Calculations on La2CoSn [R3m] with PET-OMat-S (machine-learned potential) (remark: without LO-TO splitting) yield a maximum zone-center phonon frequency (no LO-TO splitting) of 188 cm⁻¹.
Calculations on RbMgSbCl6 [P312] with PET-OMAD-S+D3(BJ) (machine-learned potential) (remark: without LO-TO splitting) yield a maximum zone-center phonon frequency (no LO-TO splitting) of 302 cm⁻¹.
With GGA-PBEsol, we obtain for WPt5 [R32] (remark: without LO-TO splitting) a maximum zone-center phonon frequency (no LO-TO splitting) of 190 cm⁻¹.
With vdW-DF-cx, we obtain for PtGeSi [Imm2] (remark: without LO-TO splitting) a maximum zone-center phonon frequency (no LO-TO splitting) of 272 cm⁻¹.
With r²SCAN, we obtain for La3Bi6SbAs2 [C2/m] (remark: without LO-TO splitting) a maximum zone-center phonon frequency (no LO-TO splitting) of 132 cm⁻¹.
With LDA, we obtain for CaCd3O4 [Pm-3m] (remark: without LO-TO splitting) a maximum zone-center phonon frequency (no LO-TO splitting) of 419 cm⁻¹.
Calculations on TaTiRu3Co3 [P4mm] with GGA-PBEsol (remark: without LO-TO splitting) yield a maximum zone-center phonon frequency (no LO-TO splitting) of 258 cm⁻¹.
With GGA-PBEsol, we obtain for K2CdSnS4 [I-42m] (under biaxial strain of +1.5% in the (110) plane, other dimensions fixed) (remark: without LO-TO splitting) a maximum zone-center phonon frequency (no LO-TO splitting) of 343 cm⁻¹.
Calculations on Co2C [Pnnm] (uniaxially strained by -2.4% along [100]) with GGA-PBEsol (remark: without LO-TO splitting) yield a maximum zone-center phonon frequency (no LO-TO splitting) of 720 cm⁻¹.
Calculations on InAl2As3 [Imm2] (pressurized to 4 GPa) with r²SCAN (remark: without LO-TO splitting) yield a maximum zone-center phonon frequency (no LO-TO splitting) of 382 cm⁻¹.
Calculations on CoN [F-43m] (at 3 GPa) with MACE-MPA-0 (machine-learned potential) (remark: without LO-TO splitting) yield a maximum zone-center phonon frequency (no LO-TO splitting) of 275 cm⁻¹.
With GGA-PBEsol, we obtain for Tl2PBi [I-42d] (remark: without LO-TO splitting) a maximum zone-center phonon frequency (no LO-TO splitting) of 266 cm⁻¹.
With r²SCAN, we obtain for ilmenite-type MgGeO3 (remark: without LO-TO splitting) a maximum zone-center phonon frequency (no LO-TO splitting) of 714 cm⁻¹. In the lab, it shows a highest zone-centre phonon of 719 cm⁻¹ (powder, 293 K, Raman spectroscopy).
With GGA-PBEsol, we obtain for CsCo2P2 [I4/mmm] (+0.8% uniaxial strain along [001]) (remark: without LO-TO splitting) a maximum zone-center phonon frequency (no LO-TO splitting) of 400 cm⁻¹.
Calculations on Sc4As3S [Cmmm] with MACE-MPA-0 (machine-learned potential) (remark: without LO-TO splitting) yield a maximum zone-center phonon frequency (no LO-TO splitting) of 262 cm⁻¹.
With GGA-PBEsol, we obtain for pyrite-type PbO2 ([110], [001] shear strain component = +3%) (remark: without LO-TO splitting) a maximum zone-center phonon frequency (no LO-TO splitting) of 538 cm⁻¹. Experimentally, unstrained PbO2 (P42/mnm) has a highest zone-centre phonon of 653 cm⁻¹ (Raman).